According to DFT-r2SCAN, MgAsS3 in No. 12 has a ΔH_f of -0.69 eV/atom. At the HSE06, on the structure from r²SCAN+rVV10, of the electrons alone, at long wavelengths level, Au3ScCl6 in No. 148 shows a refractive index from the HSE06 hybrid functional of 2.086 and a HSE06 birefringence of 0.127. According to r²SCAN+rVV10, Ti2O3F in No. 38 has a lowest plasma energy E_p over electric-field directions of 1.17 eV, a solar-weighted absorptance of a planar surface of 79 %, a Q_LSP (−ε′/ε″) at 633 nm of 0.00, an optical reflectivity at a wavelength of 633 nm of 8 % and a variation of reflectance R with polarisation at 633 nm of 7 points. According to the Bethe-Salpeter equation (on r²SCAN's bands, from G0W0's gap), NaLiS in No. 129 has a theoretical excitation energy of the lowest bright exciton (using the G0W0 quasiparticle gap) of 5.06 eV. According to DFT-r2SCAN, YZrAs2 in No. 166 has a theoretical density of 6.16 g/cc, an energy relative to competing phases of 26 meV/atom, an atomisation energy per atom of 5.44 eV/atom and a density of states at the Fermi level of 0.44 per eV per atom. At the at 0 K, r²SCAN+rVV10 level, Rb3Ta2AsS11 in Cc shows a maximum r_ij^S of 2.44 pm/V, a maximum clamped electro-optic figure of merit n³r of 34.2 pm/V and a n³r^S/ε in the optimum orientation (ε ∥ applied field) of 3.37 pm/V. According to DFT-HSE06, barium tellurite in No. 11 has a theoretical E_g of 3.85 eV. Experiment gives it a band gap of 3.7 eV (powder, diffuse reflectance). At the PBEsol, from the optical spectrum level, BaNb2O5 in I41/amd (wavelength: 633, thickness: 10) shows a conduction-electron plasma energy of 4.31 eV. According to a calculation of effective masses (r²SCAN on HSE06's structure, without spin-orbit coupling), Na2CaTa2O7 in No. 139 (remark: or more) has an electron effective mass in the heaviest direction of 50 m₀. At the DFT-r2SCAN level, LiCa2Ta3O10 in No. 119 (remark: or more) shows an electron effective mass in the heaviest direction of 50 m₀ and a hole effective mass in the heaviest direction of 50 m₀. At the r²SCAN+rVV10 level, Sr2HgSn in No. 63 shows a theoretical density of 6.53 g/cc, an energy relative to competing phases of 44 meV/atom, an atomisation energy per atom of 2.74 eV/atom and a density of states at the Fermi level of 0.16 per eV per atom. According to DFT-r2SCAN, InTaS2 in No. 160 has a volume of 21.1 Å³ per atom.